SevenNet-0 (machine-learned potential) gives Cs3OI (Pm-3m, cubic) a cell volume per atom of 41.6 Å3/atom.

HSE gives CaZrCo2 (P4/mmm) a calculated E_gap of 0.00 eV.

r²SCAN gives LiNaNb2O6 (Pmm2, orthorhombic) (remark: doubtful) an electron effective mass m* of 0.50 m₀.

GGA-PBEsol predicts that Zn2SSe (P-4m2, tetragonal) has an ε_s of 9.7.

HISS predicts that Li2RaSiSe4 (I-42m, tetragonal) has an elastic-constant Debye temperature T_D of 226.2 K.

PET-OMat-S (machine-learned potential) gives AlGaTe3 (Cc, monoclinic) a lowest ω_opt(Γ) (< 0 if imaginary) of 35.34 cm^-1.

TM gives Rb2PdH2 (I4/mmm, tetragonal) a cell volume per atom of 22.6 Å3/atom.

r²SCAN predicts that CaInPd2 (P4/mmm) has a calculated E_gap of 0.00 eV.

TM predicts that Nb2SbAu9 (P-3m1, trigonal) (remark: doubtful: a missing or small moment may come from starting with too little spin, or none) has an electronic DOS in a window of about ±0.4 eV centered on the Fermi energy of 0.898 states/eV per atom.

WC predicts that Mg3Ga (Pm-3m, cubic) has a cell volume per atom of 20.5 Å3/atom.

r2SCAN+D3(BJ) gives PtTiNb2S8 (P3m1) (+1.2% biaxial strain in the (0001) plane) a relative change in the (0001) interplanar spacing of -0.843 %.

LAK gives GaNbO4 (I-4m2, tetragonal) a cell volume per atom of 12.7 Å3/atom. When GaNbO4 (C2) is measured, the volume is 12.59 Å³/atom (diffraction).

HSE gives Al4P2BiSb (P-4m2, tetragonal) a formation energy of -0.35 eV/atom.

rVV10 predicts that ZrTi2SSe5 (P3m1, trigonal) has a cell volume per atom of 23.2 Å3/atom.

SevenNet-0 (machine-learned potential) gives BaZn2GeSn (I4mm, tetragonal) (remark: without LO-TO splitting) a top zone-centre optical mode of 140 cm^-1.

SOGGA predicts that CaCu4Sb2 (R-3m, rhombohedral) has a formation energy of -0.25 eV/atom.

MACE-MPA-0 (machine-learned potential) predicts that Sc3Pt2Al (Immm, orthorhombic) (biaxial ε_∥ = -2%, (001) plane) has a cell volume per atom of 18.8 Å3/atom.

HSE gives LaCoAl5 (P4/mmm) (at 6 GPa) an electronic DOS in a window of about ±0.2 eV centered on the Fermi energy of 0.205 states/eV per atom.

r²SCAN predicts that La2Ag4ZnIn3 (Amm2, orthorhombic) ([100]–[010] shear strain: +6.75%) has an electronic DOS in a window of about ±0.2 eV centered on the Fermi energy of 0.613 states/eV per atom, a strain energy E_s of 10.17 meV/atom and a τ of 1.873 GPa.

r²SCAN predicts that FeCu4S4 (I-42m, tetragonal) (under uniaxial strain of +3% in the [001] direction, other dimensions fixed) has an average nearest-neighbor distance of 2.307 Å, a min. S–1NN distance of 2.299 Å and a longest center-to-vertex distance in the S coordination polyhedron of 2.336 Å.

r²SCAN gives SrCuGaN (P4/nmm) a ρ_ab (phonon-limited, 300 K) of 18.99 μΩ cm, a c-axis electron-phonon resistivity at 300 K of 189.7 μΩ cm, an electron-phonon coupling parameter of 0.475 and an electronic mean free path at T = 300 K of 8.525 nm.

HSEsol predicts that Ba2P (Fm-3m, cubic) (remark: without LO-TO splitting) has a top zone-centre optical mode of 194 cm^-1.

WC gives Pt4GaSn (P4/mmm, tetragonal) (remark: doubtful) an electronic DOS in a window of about ±0.2 eV centered on the Fermi energy of 0.355 states/eV per atom.

r2SCAN+D4 predicts that Sr2AgO2Br (R-3m, rhombohedral) (remark: doubtful: it includes the strain energy of another functional's geometry) has a formation energy of -2.24 eV/atom.

r²SCAN predicts that MnCuZn6 (P4/mmm, tetragonal) (biaxial ε_∥ = +1%, (001) plane) (remark: without LO-TO splitting) has a top zone-centre optical mode of 222 cm^-1.

PET-MAD-S 1.6 (machine-learned potential) predicts that Ba4SbP (Cmcm, orthorhombic) has a cell volume per atom of 39.1 Å3/atom.

r²SCAN gives CsTlSe (C2/m) a lattice parameter a of 13.02 Å, a b-axis lattice constant of 4.870 Å, a c-axis lattice parameter of 8.295 Å, a ρ of 5.484 g/cm^3, an average nearest-neighbor distance of 3.167 Å and a β (conventional cell) of 106.6 deg.

r²SCAN predicts that Rb2MnSnS4 (I-42m, tetragonal) has an electron effective mass m* of 0.58 m₀.

PET-OMAD-S (machine-learned potential) gives Hf2ZrSe3Te3 (P31m, trigonal) (remark: doubtful: it includes the strain energy of another functional's geometry) an excess enthalpy over a mechanical mixture of P3m1 ZrSeTe and P3m1 HfSeTe of 0.318 meV/atom.

HSE predicts that CdGaSbTe (R3m) (+2.25% biaxial strain in the (0001) plane) has a cell volume per atom of 33.0 Å3/atom.

GGA-PBEsol gives ZrIrP (F-43m, cubic) a G_Hill of 62.02 GPa, a Young's modulus (Voigt–Reuss–Hill average) of 167.3 GPa, an elastic stiffness constant C11 of 254.4 GPa, an elastic stiffness constant C12 of 150.1 GPa and an elastic stiffness constant C44 of 69.62 GPa.

HSE predicts that Ca2CuAuO4 (P4/mmm, tetragonal) has a formation energy of -1.52 eV/atom.